Calculated properties

rock-salt NaF (space group Fm3̄m) was studied in PET-OMAD, Reuss's bound at 300 K, on a structure that the potential relaxed and DFT didn't, where its incompressibility equals 41 GPa. Experimentally, it has a bulk modulus of 48.5 GPa.